First-principles data

Formula & Symmetry & System & measured & Method & Remark & Result \\
\hline
InAlPAs & Pm & +3% uniaxial strain along [010], other dimensions held & - & rev-vdW-DF2 & - & calculated minimum direct band gap 0.795 eV \\
orthorhombic CaZrO2Se & Amm2 & - & - & DFT-PBE & doubtful & directional harmonic mean hole mass ⟨1/mh*⟩⁻¹ 1.739 m₀ \\
ZnAl & R-3m & +3% biaxial strain in the (0001) plane & - & PET-OMAD-S (machine-learned potential) & - & mean atomic volume 15.6 Å³ per atom \\
orthorhombic ordered Ga0.5Al0.5P0.5As0.5 & Pmm2 & -0.8% axial strain in the [010] direction & - & DFT-PBEsol & doubtful & average ε∞ 10.39; n_avg (long-wavelength limit, mean over directions) 3.223 \\
CsBiF6 & R-3 & +1.8% shear strain between [1-100] and [0001] & - & PET-MAD-S 1.6 (machine-learned potential) & - & strain energy 0.003 meV/atom; shearing stress 0.022 GPa \\
rock-salt tantalum monocarbide & Fm-3m & - & volume 11.04 Å³/atom (diffraction) & rSCAN & - & mean atomic volume 11.1 Å³ per atom \\
tetragonal In2AlN3 & I-4m2 & - & - & DFT (LDA) & - & me* 0.11 m₀ \\
K2OsMoO6 & P4/mmm & - & - & DFT-PBE & - & mean atomic volume 12.2 Å³ per atom \\
rhombohedral ordered LiTa0.5Nb0.5O3 & R3 & (0001) plane strained biaxially by +1% & - & DFT-PBEsol & doubtful & me* 1.36 m₀ \\
monoclinic ordered Ba0.5Sr0.5TiO3 & Pm & (001) plane strained biaxially by +1.2% & - & DFT-PBE & - & me* 0.74 m₀ \\
cubic LuCu2Li & Fm-3m & - & - & PBE+D3(BJ) & - & mean atomic volume 16.1 Å³ per atom \\
trigonal ordered W0.75Mo0.25Se1.75Te0.25 & P3m1 & +3% axial strain in the [1-100] direction & - & rev-vdW-DF2 & - & lattice parameter along the a axis 3.402 Å; c lattice constant 26.31 Å; calculated density 8.511 g/cm3; nearest-neighbor distance averaged over all atoms 2.562 Å; shortest Se nearest-neighbour distance 2.542 Å; longest Se bond length in the first coordination shell 2.574 Å \\
orthorhombic Nb2O5 (niobium(V) oxide) & Pmmn & - & Nb2O5 (phase not stated): formation enthalpy -455.2 kcal/mol (298 K, combustion calorimetry) & WC & doubtful: it includes the strain energy of another functional's geometry & E_form -2.74 eV/atom \\
Pb2SSe & Amm2 & - & - & DFT-PBE & - & directional harmonic mean hole mass ⟨1/mh*⟩⁻¹ 0.213 m₀ \\
InGaAl2N4 & P-4m2 & - & - & DFT-PBE & - & compression modulus 168 GPa \\
Ag2Ga3Al3 & P-4m2 & - & - & DFT-PBE & - & density of states within about 0.2 eV of the Fermi energy 0.358 states/eV per atom \\
2H-tungsten diselenide & - & (0001) plane strained biaxially by -2.25% & unstrained WSe2 (P63/mmc): band gap 1.2 eV (indirect) & HSE06@PBE & - & calculated Eg 1.31 eV \\
tetragonal CsLiSnN2 & P-4m2 & - & - & PET-OMat-S (machine-learned potential) & - & E_form -0.04 eV/atom \\
V2Ni & Fm-3m & at 12 GPa & - & DFT-PBE & without LO-TO splitting & highest phonon wavenumber at q = 0 (without LO–TO splitting) 257 cm⁻¹ \\
Zn4SnSiO8 & I-4 & - & - & MACE-MPA-0 (machine-learned potential) & - & mean atomic volume 12.9 Å³ per atom \\
trigonal AgCuCl2 & P3m1 & under 4 GPa & - & PBE+D4 & doubtful: it relaxed to a cell whose proportions differ from the given one's by over 8% & calculated Eg 0.43 eV \\
tetragonal GeSb2S4 & I-4m2 & same cell size and shape as GeSb2Se4 & - & DFT-PBE & - & nearest-neighbor distance averaged over all atoms 2.777 Å; first-shell ⟨d⟩ at the S site 2.845 Å \\
monoclinic PbNi2TlF9 & C2/c & - & - & PBE+U & - & largest single-site spin moment (m_max) 1.840 μB \\
tetragonal ordered Ga0.5Al0.5P & P-4m2 & +1.5% axial strain in the [001] direction & - & GFN1-xTB (tight binding) & - & strain energy 1.074 meV/atom; uniaxial tensile stress (negative in compression) 1.061 GPa \\